DFT results

Zr3Nb6Ge2C7 (R-3m) by r2SCAN, at 300 K with vibrations => equilibrium volume at 300 K (r2SCAN + phonons) 13.32 Å³/atom
ZnBeSi2O6 (C222) by r2SCAN, at 300 K with vibrations => equilibrium volume at 300 K (r2SCAN + phonons) 12.35 Å³/atom
Cu6P2S (I4/mmm) by r2SCAN, at 300 K with vibrations => equilibrium volume at 300 K (r2SCAN + phonons) 14.05 Å³/atom
marcasite RuP2 by r2SCAN, at 300 K with vibrations => equilibrium volume at 300 K (r2SCAN + phonons) 14.68 Å³/atom; vs measured: volume = 14.42 Å³/atom (diffraction)
Li2LaIn (Fm-3m) by r2SCAN, at 300 K with vibrations => equilibrium volume at 300 K (r2SCAN + phonons) 23.08 Å³/atom
L12 YTl3 by r2SCAN, at 300 K with vibrations => equilibrium volume at 300 K (r2SCAN + phonons) 27.01 Å³/atom; vs measured: volume = 25.71 Å³/atom (diffraction)
Ca2ErGa3 (Cmcm) by r2SCAN, at 300 K with vibrations => equilibrium volume at 300 K (r2SCAN + phonons) 25.22 Å³/atom
NaAgTe (P4/nmm) by r2SCAN+rVV10, at 300 K with vibrations => equilibrium volume at 300 K (r2SCAN + phonons) 25.78 Å³/atom
K3BaSbTe (Pmmn) by r2SCAN+rVV10, at 300 K with vibrations => equilibrium volume at 300 K (r2SCAN + phonons) 38.67 Å³/atom
La6Pd13Cd4 (Im-3m) by r2SCAN, at 300 K with vibrations => equilibrium volume at 300 K (r2SCAN + phonons) 21.33 Å³/atom
ThGeO4 (I41/amd) by r2SCAN, at 300 K with vibrations => equilibrium volume at 300 K (r2SCAN + phonons) 14.46 Å³/atom; vs measured: volume = 14.24 Å³/atom (diffraction)
SrCu2S2 (I4/mmm) by r2SCAN, at 300 K with vibrations => equilibrium volume at 300 K (r2SCAN + phonons) 18.24 Å³/atom
WReAl (P4/nmm) by r2SCAN, at 300 K with vibrations => equilibrium volume at 300 K (r2SCAN + phonons) 14.92 Å³/atom
zircon-type LuPO4 (I4_1/amd) by r2SCAN, at 300 K with vibrations => equilibrium volume at 300 K (r2SCAN + phonons) 11.56 Å³/atom; vs measured: volume = 11.44 Å³/atom (298 K, diffraction)
BaTaNbO6 (Pmc2_1) by r2SCAN, at 300 K with vibrations => equilibrium volume at 300 K (r2SCAN + phonons) 14.00 Å³/atom
rock-salt NbC by r2SCAN, at 300 K with vibrations => equilibrium volume at 300 K (r2SCAN + phonons) 11.36 Å³/atom; vs measured: volume = 11.16 Å³/atom (diffraction)